Measurements on BiCrO3 (C2/c) find a volume of 11.78 Å³/atom (7 K, diffraction). Within r²SCAN+rVV10, bismuth chromite (BiCrO3) (#15) is found to have an average volume per atom of 11.7 Å3/atom.